## ordered CdSe0.25Te0.75 [R3m], +3% biaxial strain parallel to (10-10)
GGA-PBEsol results
(10-10) out-of-plane strain: -3.025 %

## NiPd [Pmmn], spin polarisation off
DFT-LDA results
remark: doubtful
density of states within about 0.4 eV of the Fermi energy: 1.872 states/eV per atom

## ordered CoGe0.25Si0.75 [R3], P = 4.5 GPa
AM05 results
volume per atom: 11 Å³ per atom

## Al2YLaO6 [I-42m], +1.6% biaxial strain parallel to (001)
GGA-PBEsol results
remark: doubtful
direction-averaged hole mass mh (harmonic mean): 2.286 m_e

## Mg2Cd3O5 [Imm2]
optB88-vdW results
direction-averaged hole mass mh (harmonic mean): 1.526 m_e

## MoW2S6, 2D sheet
HSE results
calculated energy gap: 2.4 eV

## LaZn3Si2 [P6/mmm]
PET-MAD-S 1.6 (machine-learned potential) results
lowest zone-centre optic mode frequency (negative when imaginary): 66.95 1/cm

## ordered Zr0.5Ti0.5O2 [Cmmm], -1.6% biaxial strain parallel to (100)
GGA-PBEsol results
remark: without LO-TO splitting
highest optical phonon frequency at Γ: 814 1/cm
expt.: unstrained Zr0.5Ti0.5O2 (zirconium titanate, Zr/Ti disordered, Pbcn): highest zone-centre phonon = 790 cm⁻¹ (powder, Raman spectroscopy)

## Sn4Si3C [P3m1]
MS2 results
density of states within about 0.2 eV of the Fermi energy: 0.266 states/eV per atom

## breithauptite (NiSb)
PW91 results
volume per atom: 18 Å³ per atom
expt.: volume = 17.28 Å³/atom (diffraction)

## NbZr2TiSi4 [Pmmm], +1.2% biaxial strain parallel to (001)
GGA-PBEsol results
unit-cell edge length a: 3.764 angstrom
cell parameter along the b axis: 4.624 angstrom
c-axis lattice parameter: 7.504 angstrom
crystallographic density Dx: 5.538 g/cm3
average nearest-neighbor distance: 2.625 angstrom
minimum first-shell coordination distance d_min of Si: 2.576 angstrom

## Zn17La2 [R-3m], ε = +2.25% along [1-100], all other strain components zero
r²SCAN results
calculated energy gap: 0.0 eV

## ordered W0.25Mo0.75Se0.25Te1.75 [P3m1], -1.5% biaxial strain parallel to (0001)
r2SCAN+rVV10 results
E_strain: 5.940 meV per atom
direction-averaged in-plane stress σip (positive for tension): -2.597 GPa

## IrZrSr3O7 [I4mm]
GGA-PBEsol results
remark: doubtful
magnetization M: 0.0 μB/atom

## FeNiZnSn [P4mm]
GGA-PBEsol results
remark: doubtful: it includes the strain energy of another functional's geometry
formation energy from the elements: 0.1 eV atom⁻¹

## Ti [Im-3m]
spline MEAM (force field) results
ΔE vs. HCP: 111.1 meV per atom

## ordered Na0.5Li0.5Se [P3m1], using the NaLiS2 cell parameters
HSEsol results
calculated Eg (direct): 1.232 eV

## TiSi2O6 [C2]
GGA-PBE results
direction-averaged hole mass mh (harmonic mean): 2.665 m_e

## Na3As-type Rb3As
r²SCAN results
remark: without LO-TO splitting
highest optical phonon frequency at Γ: 102 1/cm

## ReVS2Te2 [P-6m2]
DFT-LDA results
density of states within about 0.2 eV of the Fermi energy: 0.510 states/eV per atom

## NbTa5C6 [C2/m]
r²SCAN results
volume per atom: 11 Å³ per atom

## Ta2O5 [Pmm2]
PW91 results
electron band mass: 0.57 m_e

## Zn3Mg4O7 [R-3m]
rigid-ion Morse (force field) results
volume per atom: 9 Å³ per atom

## Al2InP3 [P3m1]
GGA-PBEsol results
G_VRH: 40.34 GPa
polycrystalline Young's modulus (Hill): 103.5 GPa
stiffness matrix element C11: 140.6 GPa
stiffness matrix element C12: 52.35 GPa
stiffness matrix element C13: 43.94 GPa